First-principles data

compound	space group	system	functional	remark	result	expt.
Nb$_{3}$Ru$_{4}$Sb$_{4}$Ta	P$\bar{4}$3m, No. 215	-	DFT-PBEsol	-	theoretical density 9.775 g/cm3; average nearest-neighbor distance ⟨d$_{NN}$⟩ 2.650 angstrom; a 6.122 angstrom; Ta–neighbour distance averaged over the 4 closest atoms 2.648 angstrom; Nb–neighbour distance averaged over the 4 closest atoms 2.652 angstrom	-
N$_{2}$NbTi	P$\bar{3}$m1, No. 164	-	DFT-PBEsol	-	theoretical density 7.086 g/cm3; average nearest-neighbor distance ⟨d$_{NN}$⟩ 2.140 angstrom; a 2.940 angstrom; cell parameter along the c axis 10.57 angstrom; mean distance between the titanium site and the 6 closest atoms 2.127 angstrom	-
WNbGeSi₃	P4mm, No. 99	-	PET-OMat-S (machine-learned potential)	without LO-TO splitting	maximum zone-center phonon frequency (no LO-TO splitting) 390 cm⁻¹	-
anatase titanium(IV) oxide	-	-	GFN1-xTB (tight binding)	doubtful	conduction-band effective mass 1.04 m₀	electron mass 1 m_e (anatase, approximate)
CLi$_{2}$P$_{2}$	I4/mmm, No. 139	-	DFT-PBEsol	without LO-TO splitting	maximum zone-center phonon frequency (no LO-TO splitting) 1234 cm⁻¹	-
D019 Ir$_{3}$Mo	-	-	DFT-PBEsol	-	volume 14.2 Å³/atom	volume 14.29 Å³/atom (diffraction)
ordered Mg$_{0.5}$Zn$_{0.5}$O	P$\bar{4}$m2, No. 115	-	DFT-PBEsol	-	volume 11.8 Å³/atom	-
disodium telluride	Fm$\bar{3}$m, No. 225	P = 1.5 GPa	PW91	-	volume 30.6 Å³/atom	Na2Te (Fm-3m) at ambient pressure: volume 32.42 Å³/atom (diffraction)